At the SevenNet-l3i5 (machine-learned potential) level, Li$_4$MoFe$_3$P$_4$ (#38) shows an enthalpy of formation of -0.6 eV/atom.
According to r²SCAN, ZrSF$_2$ (#123) (remark: doubtful) has an average nearest-neighbor distance of 2.175 angstrom and a ⟨d$_{NN}$⟩ (Zr site, 4-fold coordination) of 2.086 angstrom.
According to r²SCAN, NbAs (#109) (on the lattice of NbP) has a bulk modulus B of 255 GPa. Measurements on NbAs (tetragonal, I41md) find a bulk modulus of 180 GPa (high-pressure XRD).
According to MACE-MPA-0 (machine-learned potential), Na$_6$SiSe (#187) has a Voigt–Reuss–Hill shear modulus of 8.29 GPa, a modulus of elasticity (Hill average) of 21.40 GPa, a C11 of 31.96 GPa, a C12 of 18.65 GPa, a C13 of 5.12 GPa and a C33 of 33.45 GPa.
At the SevenNet-0 (machine-learned potential) level, ordered W$_{0.5}$Mo$_{0.5}$Se$_{1.25}$Te$_{0.75}$ (#156) (remark: doubtful: it includes the strain energy of another functional's geometry) shows an enthalpy of formation of -0.5 eV/atom.
At the GGA-PBE level, ordered Ta$_{0.5}$Nb$_{0.5}$C (#12) (C2/m order) (remark: doubtful: it includes the strain energy of another functional's geometry) shows a ΔE relative to the Cm configuration of -0.237 meV/atom.
At the PET-MAD-S 1.6 (machine-learned potential) level, Ga$_2$NP (#160) shows a volume per atom of 16 A^3/atom.
According to PBE+D3, AlZn (#187) has an enthalpy of formation of 0.0 eV/atom.
According to GGA-PBEsol, K$_2$IrF$_6$ (#164) has a volume per atom of 15 A^3/atom. Experiment gives K2IrF6 (P-3m1) a volume of 15.00 Å³/atom (diffraction).
According to r²SCAN, L10 FePt (P4/mmm) (-1% biaxial strain in the (001) plane) has a N(E) within ~0.2 eV of E$_F$ of 0.591 states/eV per atom, an average Fermi velocity of 5.668 10⁵ m/s, a spin polarization P close to the Fermi level of -52.82 %, a maximum site-projected spin moment of 3.218 μB, a total energy per atom referenced to zero strain of 2.415 meV/atom and a mean biaxial stress (tension positive) of -2.867 GPa. As measured, FePt (P4/mmm) has an ordered moment of 2.8 μB (for Fe, by neutron diffraction, on a bulk sample).
According to GGA-PBE, InGaO$_3$ (#148) has an enthalpy of formation of -1.7 eV/atom.
At the PW91 level, Ti$_3$Co$_5$ (#229) (remark: doubtful: it includes the strain energy of another functional's geometry) shows an enthalpy of formation of -0.2 eV/atom.
At the PET-OMat-S+D3(BJ) (machine-learned potential) level, ordered In$_{0.25}$Ga$_{0.75}$Te$_{0.5}$Se$_{0.5}$ (#156) (+2% biaxial strain in the (0001) plane) shows a volume per atom of 29 A^3/atom.
According to r²SCAN, NiCr2O4 (Fd-3m) (+3% biaxial strain in the (001) plane) has a net spin moment of 0.6 μ_B/atom. In the lab, unstrained NiCr2O4 (spinel, Fd-3m) shows a saturation moment per atom of 0.043 μB.
According to GGA-PBE, MnAl$_2$O$_4$ spinel (-2.4% biaxial strain in the (001) plane) has a calculated minimum direct band gap of 2.345 eV.
At the PET-OMAD-S (machine-learned potential) level, Ge6S5Se (P-3m1) shows an enthalpy of formation of -0.3 eV/atom.